Computed values

## KSmS2 (space group R-3m)
DFT (PBEsol) results
mean atomic volume: 26.3 A^3/atom
experiment: volume = 26.78 Å³/atom (293 K, diffraction)

## C6H15N3O7 (space group P2_1, #4), 3 GPa
PET-OMat-S+D3(BJ) (machine-learned potential) results
mean atomic volume: 7.6 A^3/atom
experiment: C6H15N3O7 (P21) at ambient pressure: volume = 8.63 Å³/atom (98 K, diffraction)

## CoAl5 (space group P-3m1, #164)
DFT (r2SCAN) results
mean atomic volume: 14.7 A^3/atom

## Mg3Y3PtCu2 (space group P-62m, #189), 2 GPa
OFR2 results
mean atomic volume: 20.3 A^3/atom

## Pt5CuP (space group P4/mmm, #123)
DFT (r2SCAN) results
mean atomic volume: 14.9 A^3/atom

## ordered Si0.4Ge0.6 (space group R3m, #160), 4.5 GPa
PET-OMAD-S (machine-learned potential) results
mean atomic volume: 20.4 A^3/atom

## hexagonal MnFeGe, +1% [1-100] uniaxial strain
DFT (PBEsol) results
mean atomic volume: 11.8 A^3/atom

## TaTi2O6 (space group P-31m, #162), ordering with P-31m symmetry, 33% of pairs unlike
DFT (PBEsol) results
remark: doubtful
mean atomic volume: 10.7 A^3/atom

## IrAg2CuAl4 (space group P3m1), +0.5% biaxial strain in the (0001) plane
DFT (r2SCAN) results
mean atomic volume: 15.8 A^3/atom

## ordered InTe0.5Se0.5 (space group P-6m2, #187)
rev-vdW-DF2 results
mean atomic volume: 32.8 A^3/atom

## Rh2RuAl4 (space group R3m, #160)
HISS results
mean atomic volume: 14.3 A^3/atom

## In5AlP4Sb2 (space group P3m1, #156)
rVV10 results
mean atomic volume: 28.8 A^3/atom